Calculations on K2TeBr6 (potassium hexabromotellurate(IV)) (P21/c, no. 14) with vdW-DF3-opt2 yield a calculated maximum bandgap in the neighbourhood of the Fermi energy of 2.381 eV and a calculated energy gap between occupied and unoccupied states of 2.381 eV. In the lab, it shows an optical gap of 2.17 eV (optical).
Calculations on SnLi2S3 (C2/c, no. 15) with HSE06 yield a calculated maximum bandgap in the neighbourhood of the Fermi energy of 2.400 eV and a calculated energy gap between occupied and unoccupied states of 2.400 eV. In the lab, it shows a band gap of 2.38 eV (monoclinic).
Calculations on yttrium at the lanthanum position (Y_La) in rhombohedral lanthanum gallium oxide (1 in 6) with HSE06 yield a calculated maximum bandgap in the neighbourhood of the Fermi energy of 5.568 eV and a calculated energy gap between occupied and unoccupied states of 5.568 eV. In experiments on undoped LaGaO3 (orthorhombic perovskite, Pnma), the band gap is 4.4 eV.
Calculations on W substituting for Ga in Ga2S2Te (I41md) (1 in 16) with HSE06 yield a calculated maximum bandgap in the neighbourhood of the Fermi energy of 1.155 eV and a calculated energy gap between occupied and unoccupied states of 1.155 eV.
With HSE06, we obtain for lutetium at the vanadium position (Lu_V) in YVO4 (yttrium vanadate) (I41/amd, no. 141) (1 in 6) a calculated maximum bandgap in the neighbourhood of the Fermi energy of 1.745 eV, a calculated energy gap between occupied and unoccupied states of 1.225 eV, a total magnetic moment per cell of 2 Bohr magnetons and a maximum local spin moment of 0.455 Bohr magnetons. Measurements on undoped YVO4 (I41/amd) find a band gap of 3.5 eV (host of activated phosphor).
With GW (G0W0 from r2SCAN), we obtain for hexagonal gallium monophosphide a calculated maximum bandgap in the neighbourhood of the Fermi energy of 2.196 eV and a calculated energy gap between occupied and unoccupied states of 2.196 eV. Experimentally, GaP (P63mc) has a band gap of 2.19 eV (nanostructure, film, 10 K, photoluminescence excitation).
With HSEsol, we obtain for gold at the silicon position (Au_Si) in alpha-quartz silicon(IV) oxide (P3221, no. 154) (16.7% Au) a calculated maximum bandgap in the neighbourhood of the Fermi energy of 2.574 eV, a calculated energy gap between occupied and unoccupied states of 1.259 eV, a total magnetic moment per cell of 1 Bohr magnetons and a maximum local spin moment of 0.291 Bohr magnetons. As measured, undoped SiO2 (quartz, P3121) has a band gap of 9.0 eV (approximate).
Calculations on NaFeO2 (sodium ferrite) (Pc, no. 7) with DD-RSH-CAM yield a calculated maximum bandgap in the neighbourhood of the Fermi energy of 5.404 eV, a calculated energy gap between occupied and unoccupied states of 5.404 eV and a maximum local spin moment of 4.177 Bohr magnetons. In the lab, NaFeO2 (β, Pna21) shows an ordered moment of 4.2 μB (for Fe, 290 K).
Calculations on lithium at the magnesium position (Li_Mg) in MgSO4 (anhydrous magnesium sulfate) (Pmn21, no. 31) (1 in 4) with HSE06 (remark: doubtful: this method may have relaxed the cell to another structure than the given one) yield a calculated maximum bandgap in the neighbourhood of the Fermi energy of 6.444 eV and a calculated energy gap between occupied and unoccupied states of 0.866 eV.
Calculations on arsenic at the phosphorus position (As_P) (site 1 of 2) in V2SrP4O14 (P-1, no. 2) (1 in 8) with HSE06 (remark: doubtful) yield a calculated maximum bandgap in the neighbourhood of the Fermi energy of 3.167 eV.
Calculations on a neutral vacancy on the germanium sublattice (V_Ge) (site 2 of 8) in Ge8S3Se4Te (Cm, no. 8) (48-atom cell) with HSE06 yield a calculated maximum bandgap in the neighbourhood of the Fermi energy of 0.434 eV and a calculated energy gap between occupied and unoccupied states of 0.000 eV.
With HSE06, we obtain for P substituting for O (site 2 of 2) in NaZnSO4F (C2/c) (1 in 16) a calculated maximum bandgap in the neighbourhood of the Fermi energy of 2.449 eV, a calculated energy gap between occupied and unoccupied states of 2.449 eV, a total magnetic moment per cell of 1 Bohr magnetons and a maximum local spin moment of 0.402 Bohr magnetons.